{"compound": "AsCdClMg", "space_group": "P3m1, no. 156", "system": "(11-20) slab, 6.6 Å thick", "method": "PBEsol+D3", "remark": "doubtful: it includes the strain energy of another functional's geometry", "surface energy per unit area [J/m²]": 0.45}
{"compound": "Re (rhenium)", "space_group": "P63/mmc, no. 194", "system": "(0001) slab, 11.2 Å thick", "method": "r2SCAN meta-GGA", "remark": "doubtful: it includes the strain energy of another functional's geometry", "surface energy per unit area [J/m²]": 2.87}
{"compound": "S3SeSnW", "space_group": "P3m1, no. 156", "system": "As dopant on a Se site (As(Se)), -1% biaxial strain in the (0001) plane, 1/4 doping", "method": "DFT-LDA", "remark": "doubtful: it includes the strain energy of another functional's geometry", "energy of substitution [eV]": 1.26}
{"compound": "MgSiO3 (magnesium metasilicate)", "space_group": "Pnma, no. 62", "method": "DFT (PBE)", "lattice parameter along the a axis [Å]": 4.978, "b-axis lattice constant [Å]": 6.976, "cell parameter along the c axis [Å]": 4.825, "volumetric mass density [g cm⁻³]": 3.979, "avg. NN distance rNN [Å]": 1.852, "closest atom–atom distance [Å]": 1.802, "measured": "a = 4.93, b = 6.899, c = 4.778 Å (diffraction, on the paper's own axes), density 4.108 g/cm³ (orthorhombic perovskite)"}
{"compound": "1T-HfSe2", "space_group": "P-3m1", "system": "sheet, 2 layers", "method": "r2SCAN+rVV10", "electron affinity (EA) [eV]": 5.00}
{"compound": "TaMoN2", "space_group": "P-3m1", "method": "PET-OMat-S (machine-learned potential)", "c44 [GPa]": 268.5, "Poisson's ratio νH in the Hill approximation": 0.249}
{"compound": "C3Ge", "space_group": "P-4m2, no. 115", "system": "neutral missing Ge atom (v(Ge)), 32-site supercell, μ_C at the C-rich limit", "method": "r2SCAN meta-GGA", "remark": "doubtful: it includes the strain energy of another functional's geometry", "formation energy [eV]": 4.53}
{"compound": "zinc-blende AlAs", "space_group": "F-43m", "system": "(110) surface, 8.1 Å film", "method": "PBE+D3(BJ)", "electron affinity (EA) [eV]": 4.23, "measured": "AlAs (zincblende, F-43m): electron affinity 3.5 eV (298 K)"}
{"compound": "rhombohedral Sb2Se3", "space_group": "R-3m", "system": "neutral Sb vacancy, 35-atom cell, Se-rich", "method": "PBE+D3(BJ)", "formation energy [eV]": 1.21}
{"compound": "LiNbO3-type lithium tantalate", "system": "(11-20) slab, 5.1 Å thick", "method": "vdW-DF-C09", "remark": "doubtful: it includes the strain energy of another functional's geometry", "surface energy per unit area [J/m²]": 1.44}
{"compound": "LiZn", "space_group": "Fd-3m, no. 227", "method": "PET-OMAD-S (machine-learned potential)", "volume [A^3/atom]": 13.9, "measured": "volume 15.14 Å³/atom (diffraction)"}
{"compound": "CrOCl (chromium(III) oxychloride)", "system": "neutral missing Cl atom (v(Cl)) in a sheet, periodic cell with 24 atoms", "method": "vdW-DF-C09", "remark": "doubtful", "ionisation energy [eV]": 5.42}
{"compound": "AsGaIn2P2", "space_group": "Cm, no. 8", "method": "DFT (PBE)", "calculated VBM–CBM gap [eV]": 0.21}
{"compound": "Ba2ZrNbO6", "space_group": "P4/mmm", "method": "DFT (PBE)", "mean density of states in a window of roughly ±0.4 eV centred on EF [states/eV per atom]": 0.210}
{"compound": "RuFe2Ni", "space_group": "P4/mmm", "system": "(110) surface, 8.4 Å film", "method": "DFT (PBE)", "work function φ [eV]": 4.33}
{"compound": "InN2Sc", "space_group": "P3m1, no. 156", "method": "MACE-MPA-0+D3(BJ) (machine-learned potential)", "heat of formation [eV atom⁻¹]": -0.90}